ordered PtNiGe0.5Si1.5 (#6), under biaxial strain of +1.6% in the (001) plane by optB88-vdW → mean density of states in a window of roughly ±0.2 eV centred on EF 0.231 states/eV per atom
tantalum metal (#229) by r²SCAN → mean density of states in a window of roughly ±0.2 eV centred on EF 1.266 states/eV per atom, mean Fermi speed 6.126 10⁵ m/s, GH 66.60 GPa, E_VRH 179.9 GPa, c11 272.0 GPa, c12 165.1 GPa [measured: shear modulus 68.9 GPa (fiber), Young's modulus 185 GPa (bcc, 293 K), C11 261 GPa (cubic, single crystal, 298 K, adiabatic), C12 161 GPa (bcc, single crystal, 298 K)]
GaAl2 (#71) by MS2 → mean density of states in a window of roughly ±0.2 eV centred on EF 0.391 states/eV per atom, mean Fermi speed 13.67 10⁵ m/s
Co2PtNi2 (#166), biaxially strained by +1.6% in the (0001) plane, cell otherwise fixed by GGA-PBEsol → mean density of states in a window of roughly ±0.2 eV centred on EF 1.293 states/eV per atom, spin polarization around the Fermi energy -74.58 %, highest spin magnetic moment among all atomic sites 1.800 Bohr magnetons, mean in-plane stress (negative in compression) 8.733 GPa
SnSi2CGe2 (#119) by GGA-PBEsol (remark: doubtful) → mean density of states in a window of roughly ±0.2 eV centred on EF 0.318 states/eV per atom
WTiO4 (#65), sheared by +3.6% between the [100] and [001] axes by GGA-PBEsol → mean density of states in a window of roughly ±0.2 eV centred on EF 0.617 states/eV per atom
CoO2, sheet, +3.2% uniaxial strain in its plane, at right angles to a shortest lattice vector by WC → mean density of states in a window of roughly ±0.2 eV centred on EF 0.670 states/eV per atom, spin polarization around the Fermi energy -84.47 %, highest spin magnetic moment among all atomic sites 0.745 Bohr magnetons
NbTi3Si3Ge (#6), sheared by +3% between the [010] and [001] axes by GGA-PBEsol → mean density of states in a window of roughly ±0.2 eV centred on EF 0.597 states/eV per atom, energy difference ΔE with respect to the unstrained lattice 7.263 meV per atom, τ 5.209 GPa
Fe4Pt (R-3m) by GGA-PBEsol → mean density of states in a window of roughly ±0.2 eV centred on EF 0.752 states/eV per atom, spin polarization around the Fermi energy -52.89 %, highest spin magnetic moment among all atomic sites 2.737 Bohr magnetons
PdNi3In2 (P-6m2), -1% biaxial strain in the (0001) plane by GGA-PBEsol → mean density of states in a window of roughly ±0.2 eV centred on EF 0.842 states/eV per atom, energy difference ΔE with respect to the unstrained lattice 3.007 meV per atom, mean in-plane stress (negative in compression) -2.982 GPa
NbTa5IrPt (#25), under biaxial strain of +1% in the (100) plane by r²SCAN → mean density of states in a window of roughly ±0.2 eV centred on EF 0.708 states/eV per atom, energy difference ΔE with respect to the unstrained lattice 5.497 meV per atom, mean in-plane stress (negative in compression) 5.111 GPa
Bi2TiAlO6 (#123) by GGA-PBEsol → mean density of states in a window of roughly ±0.2 eV centred on EF 0.316 states/eV per atom
ordered Zr0.2Hf0.8N (#139) by GGA-PBE → mean density of states in a window of roughly ±0.2 eV centred on EF 0.317 states/eV per atom
TaWS3Se, isolated sheet, -1% in-plane uniaxial strain perpendicular to the shortest lattice vector by GGA-PBEsol → mean density of states in a window of roughly ±0.2 eV centred on EF 0.501 states/eV per atom, energy difference ΔE with respect to the unstrained lattice 1.188 meV per atom, σ2D (uniaxial, tensile positive) -1.180 N/m
tantalum(IV) sulfide, isolated sheet by revPBE → mean density of states in a window of roughly ±0.2 eV centred on EF 0.758 states/eV per atom
Bi2RuAlO6 (#225), external pressure of 4 GPa by DFT-LDA → mean density of states in a window of roughly ±0.2 eV centred on EF 0.446 states/eV per atom
ordered Cd0.5Hg0.5O (#123) by GGA-PBEsol → mean density of states in a window of roughly ±0.2 eV centred on EF 0.179 states/eV per atom, mean Fermi speed 3.558 10⁵ m/s
WHf4C5 (#166) by DFT-LDA → mean density of states in a window of roughly ±0.2 eV centred on EF 0.206 states/eV per atom
NiRu (#221), external pressure of 1.5 GPa by GGA-PBE → mean density of states in a window of roughly ±0.2 eV centred on EF 1.189 states/eV per atom, mean Fermi speed 4.132 10⁵ m/s
Ba2CdOsO6 (Fm-3m), at 3 GPa by GGA-PBEsol → mean density of states in a window of roughly ±0.2 eV centred on EF 0.491 states/eV per atom, spin polarization around the Fermi energy 91.57 %, highest spin magnetic moment among all atomic sites 0.799 Bohr magnetons
alpha-elemental tin by rev-vdW-DF2 → mean density of states in a window of roughly ±0.2 eV centred on EF 0.089 states/eV per atom, GH 19.62 GPa, E_VRH 49.21 GPa, c11 51.88 GPa, c12 24.13 GPa, c44 24.74 GPa [measured: C11 69 GPa (gray tin, 300 K), C12 33 GPa (inelastic neutron scattering data), C44 36.2 GPa (gray tin, 300 K); Sn (I41/amd): Young's modulus 44.3 GPa (298 K); Sn (tetragonal, I41/amd): shear modulus 20.4 GPa (polycrystal)]
CaZn2Cu3 (Cmmm), -3% uniaxial strain along [100] by SCAN (remark: doubtful: the k-mesh, or the interpolation on it, may be too coarse) → mean density of states in a window of roughly ±0.2 eV centred on EF 0.448 states/eV per atom
ordered SnS1.25Te0.5Se0.25, isolated sheet by GGA-PBE → mean density of states in a window of roughly ±0.2 eV centred on EF 0.162 states/eV per atom
sodium ferrite (#166), +1.6% strain applied along the [0001] axis by GGA-PBEsol → mean density of states in a window of roughly ±0.2 eV centred on EF 0.812 states/eV per atom, mean Fermi speed 0.496 10⁵ m/s, spin polarization around the Fermi energy -100 %, highest spin magnetic moment among all atomic sites 0.939 Bohr magnetons [measured: unstrained NaFeO2 (β, Pna21): ordered moment 4.2 μB (for Fe, 290 K)]